Computed values

Crystal, Space group, System, Functional, Remark, Result, observed
monoclinic CGeN2O, "Cc, No. 9", -, DFT-r2SCAN, doubtful: it includes the strain energy of another functional's geometry, formation energy from the elements -0.25 eV/atom, -
Cu6Ni, -, "slab model of the (001) surface, approximately 8 Å thick, {311} in cubic notation", DFT-r2SCAN, -, density of states within about 0.2 eV of the Fermi energy 0.407 states/eV per atom, -
SiGe, P-6m2, "(11-20) surface, 9.8 Å film, hydrogen-capped", DFT-PBE, -, ionization energy 4.58 eV, -
Ta2W2Mo, R3m, "Ag substituting for Mo, 1 in 7", DFT-PBEsol, -, a-axis length 4.524 Å; c 13.81 Å; mean distance between the dopant and its 8 nearest neighbours 2.788 Å; relative change in mean atomic volume 0.398 %, -
tetragonal CGe4Si5, "I-4m2, No. 119", -, DFT-PBEsol, -, formation energy from the elements 0.22 eV/atom, -
RhGe, Pnma, "(100) surface, 5.7 Å film", AM05, doubtful: it includes the strain energy of another functional's geometry, surface energy per unit area 2.26 J m⁻², -
WMoS4, Pm, "sheet, 3 layers", revTPSS, doubtful, ionization energy 5.30 eV, -
monoclinic NbS4Sc, "P2/m, No. 10", "nanosheet, 3-layer slab", PBE+D3(BJ), -, mean NN distance 2.459 Å; thickness excluding van der Waals radii 14.12 Å; avg. interlayer spacing 5.598 Å, -
rhombohedral GeSe, R3m, "sheet, 2 layers", rev-vdW-DF2, doubtful, CBM depth below vacuum 3.67 eV, GeSe (Pnma): electron affinity = 4.27 eV (ionisation energy less the band gap)
trigonal C2SiTi, "P3m1, No. 156", "Sc_{Ti} center (site 2 of 3), on 1 of 9 sublattice sites", MACE-MPA-0 (machine-learned potential), -, substitutional energy 0.30 eV, -
triclinic HfO8Si2Sn, "P-1, No. 2", -, SevenNet-l3i5 (machine-learned potential), -, volume 10.2 Å3/atom, -
orthorhombic MoTi (100) surface, "Cmmm, No. 65", 14.3 Å thin film, DFT-PBE, -, work function Φ 3.65 eV, -
rhombohedral Sb2Se2Te, "R3m, No. 160", "nanosheet, 1 layer thick", r2SCAN+rVV10, -, calculated band gap 0.91 eV, -
SnSi3C4, P3m1, "Sb substituting for Si (site 2 of 3), 1 in 12", DFT-PBE, doubtful: it includes the strain energy of another functional's geometry, substitutional energy 3.85 eV, -
orthorhombic NiSi3Y (100) surface, "Cmmm, No. 65", 7.8 Å thin film, DFT-PBE, -, calculated band gap 0.00 eV, "bulk NiSi3Y (Cmmm): band gap = 0 eV (a metal, no gap)"
orthorhombic BiNaS2, "Fdd2, No. 43", -, HSE06@PBE, -, calculated band gap 1.66 eV, "BiNaS2 (alloy, Fm-3m): band gap = 1.4 eV (nanostructure, optical absorption)"
rhombohedral NiPt (11-20) surface, "R-3m, No. 166", 6.7 Å thin film, revPBE, -, net magnetization 0.56 Bohr magnetons per atom, -
triclinic HgS3SeSnZn, "P1, No. 1", -, DFT-PBEsol, -, electron effective mass 0.15 m_e, -
SnPtSe4, C2/m, -, rev-vdW-DF2, -, volume 23.8 Å3/atom, -
InSn, P4/mmm, "(110) surface, 7.0 Å film", DFT-PBEsol, doubtful: it includes the strain energy of another functional's geometry, surface energy per unit area 0.52 J m⁻², -
monoclinic Ga2InSSe2, "Cm, No. 8", "nanosheet, 1 layer thick", PBE+D3(BJ), -, cleavage energy Ecl 0.29 J m⁻², -
K5AuPAs, P63mc, "neutral As vacancy, 32-atom cell, from the pure elements", DFT (LDA), -, formation energy E_f 2.63 eV, -
orthorhombic CrSb2 (001) surface, "Pnnm, No. 58", 4.7 Å thin film, DFT-PBE, -, density of states within about 0.2 eV of the Fermi energy 0.457 states/eV per atom; spin polarization near EF 47.24 %; maximum site-projected spin moment 3.904 μ_B, -
Ga4Al2PN5, C2, -, PET-OMAD-S+D3(BJ) (machine-learned potential), -, "isotropic shear modulus μ (Hill approximation) 83.70 GPa; polycrystalline Young's modulus (Hill) 214.8 GPa; highest Γ-point phonon frequency of the simulation cell 668.9 cm^-1; energy of mixing ΔE_mix (reference states: Ga2AlN3 and Ga2AlP3, both in space group I-4m2) 156.5 meV atom⁻¹; Hill-averaged Poisson ratio 0.283; empirical Vickers hardness estimate 12.64 GPa", -
hexagonal MoS4Ti, "P-6m2, No. 187", "Sc_{Ti} center, on 1 of 4 sublattice sites", r2SCAN+D3(BJ), -, density of states within about 0.4 eV of the Fermi energy 0.160 states/eV per atom, -
orthorhombic ordered In0.4Al0.6P0.8As0.2, "Imm2, No. 44", -, DFT-PBEsol, doubtful, electron effective mass 0.33 m_e, -
half-Heusler PtSnTi, -, "Hf_{Ti} center, on 1 of 8 sublattice sites", DFT-PBEsol, -, calculated largest gap near EF 0.798 eV; calculated ε(lowest unoccupied) − ε(highest occupied) 0.798 eV, -
Pb2HfTiO6, I4mm, "neutral O vacancy (next to 1 Hf), 30-atom cell, from the pure elements", DFT-r2SCAN, doubtful: it includes the strain energy of another functional's geometry, formation energy E_f 5.36 eV, -
monoclinic GeHfN8Si2Sn2, "Pm, No. 6", -, PBEsol+SOC, doubtful: it includes the strain energy of another functional's geometry, "energy of mixing ΔE_mix (reference states: GeSn3Si2N8 and GeHf3Si2N8, both in space group Pm) -7.956 meV atom⁻¹", -
KMnFeAs2, Cmme, -, SevenNet-0 (machine-learned potential), -, volume 20.5 Å3/atom, -
monoclinic ordered WGe0.75Si1.25, "Cm, No. 8", "neutral v_{Ge} center (site 1 of 3), pure-element reservoirs, 36-atom supercell", PET-OMAD-S (machine-learned potential), -, formation energy E_f 1.46 eV, -
rhombohedral Co2NbSb2Sc, "R3m, No. 160", -, DFT (LDA), -, calculated min. direct gap 1.199 eV, -